First-principles data

compound, symmetry, case, method, remark, result, experiment
CaCd2P2, P-3m1, -, r²SCAN, -, computed direct band gap 1.338 eV, "band gap 1.58 eV (powder, photoluminescence)"
Sr2MgWO6, I4/m, "(100) surface, 11.1 Å film", r²SCAN, -, electron affinity χ 3.41 eV, -
Ga3As2Sb, "Imm2, orthorhombic", "(010) facet, 18.5 Å thin film", GGA-PBEsol, -, electron affinity χ 4.06 eV, -
defect chalcopyrite zinc gallium telluride, -, -, GGA-PBEsol, doubtful, mean electronic dielectric constant ε∞ 11.09; orientationally averaged refractive index in the long-wavelength limit 3.330, -